Simulation summary

At the r2SCAN+D4 level, triclinic WAsOF<sub>7</sub> [P1] shows a volume per atom of 14.9 Å³/atom.
At the r2SCAN+rVV10 level, AuTe2I [Pmma] shows a volume per atom of 31.0 Å³/atom. Measurements on AuTe2I (Pmma) find a volume of 30.24 Å³/atom (diffraction).
At the r2SCAN+rVV10 level, cubic Cs<sub>2</sub>NaTlF<sub>6</sub> [Fm-3m] shows a volume per atom of 17.7 Å³/atom.
At the PBE level, La2CoVO6 [P21/c] shows a volume per atom of 12.2 Å³/atom.
At the HSEsol level, triclinic Ba<sub>2</sub>Ge<sub>5</sub>S<sub>12</sub> [P1] shows a volume per atom of 23.9 Å³/atom.
At the r2SCAN level, TlAgW2O8 [P-1] shows a volume per atom of 13.1 Å³/atom.
According to r2SCAN, orthorhombic Mn<sub>5</sub>P<sub>2</sub>Se<sub>2</sub> [Pccm] has a volume per atom of 21.2 Å³/atom.
According to r2SCAN, Pd3CuZn2 [P4/mmm] has a volume per atom of 13.6 Å³/atom.